Experiment gives InN (F-43m) a highest zone-centre phonon of 457 cm⁻¹ (film, Raman scattering). At the SevenNet-l3i5 (machine-learned potential) level, wurtzite InN in P63mc (remark: without LO-TO splitting) shows an ω_max(Γ) of 554 cm⁻¹.

According to GGA-PBE, ordered W0.5Mo0.5N in P3m1 (remark: without LO-TO splitting) has an ω_max(Γ) of 711 cm⁻¹.

At the PET-OMat-S (machine-learned potential) level, Au2BiS3 in P21/c (remark: without LO-TO splitting) shows an ω_max(Γ) of 355 cm⁻¹.

At the GGA-PBEsol level, CoAg in Pm-3m (remark: without LO-TO splitting) shows an ω_max(Γ) of 227 cm⁻¹.